K2ZnH4 [I4/mmm]; HSE06@PBE; calculated energy gap 2.37 eV
MgTiO3 perovskite [Pnma]; GW (G0W0 from HSE06); calculated energy gap 4.50 eV; vs observed: MgTiO3 (geikielite, R-3): band gap = 3.7 eV
Co [P4132], -3.6% biaxial strain in the (001) plane, other dimensions held; HISS; calculated energy gap 0.00 eV; vs observed: unstrained Co (P63/mmc): band gap = 0 eV (a metal, no gap)
ZrTaSnS6 [Cm]; rVV10; calculated energy gap 0.00 eV
RbNaPb2Bi2 [P3m1]; HSE06; calculated energy gap 0.15 eV
HgZn3S2Se2 [R3m], (0001) biaxial strain, ε = +1%; LMBJ; calculated energy gap 1.41 eV
Pd2In3 [P-3m1]; GGA-PBEsol; calculated energy gap 0.00 eV
rhombohedral MoS2; HSE06+D3; calculated energy gap 1.58 eV
Pt3Al [Pm-3m], +2% biaxial strain in the (111) plane; HSEsol; calculated energy gap 0.00 eV
WC2 [R-3m]; LDA; calculated energy gap 0.00 eV
ScCu4Sn [F-43m]; HSE12; calculated energy gap 0.00 eV
Hf2SnSe6 [C2/m]; HSE06; calculated energy gap 0.99 eV
YGeTaO6 [P312]; SCAN+rVV10; calculated energy gap 3.88 eV
NiPd2Co [I4/mmm]; HSE12; calculated energy gap 0.00 eV
Ti2RuGe2 [P4/mbm]; LDA (VWN); calculated energy gap 0.00 eV
ReSnTeS2Se [Cm]; rVV10; calculated energy gap 0.00 eV
SnGe8Si3 [P3m1]; MS1; calculated energy gap 0.00 eV
Ca2CoZnO2S2 [P3m1]; HSE06; calculated energy gap 2.86 eV
SrBi2Se6 [P-31m]; rSCAN; calculated energy gap 0.00 eV
Co5Ni3 [Cmmm], under uniaxial strain of +1.5% in the [100] direction; r²SCAN; calculated energy gap 0.00 eV
tetragonal Cu2CdGeSe4, (100) plane strained biaxially by -4.5%, remaining dimensions unchanged; SOGGA (remark: doubtful: the gap is so narrow that the bands may be crossed or inverted); calculated energy gap 0.05 eV; vs observed: Cu2CdGeSe4 (I-42m): optical gap = 1.2 eV (taken as a direct gap, at 300 K, from a Tauc plot of absorption, on a single crystal)
Mg2Hg3Zn2Te7 [R3m], (10-10) biaxial strain, ε = -2.25%; HSE06; calculated energy gap 0.91 eV
B2 RhAl [Pm-3m], +2% biaxial strain in the (110) plane; r²SCAN; calculated energy gap 0.00 eV
VPd6Au2 [C2/m], +4.5% shear strain between [001] and [010]; HSE06; calculated energy gap 0.00 eV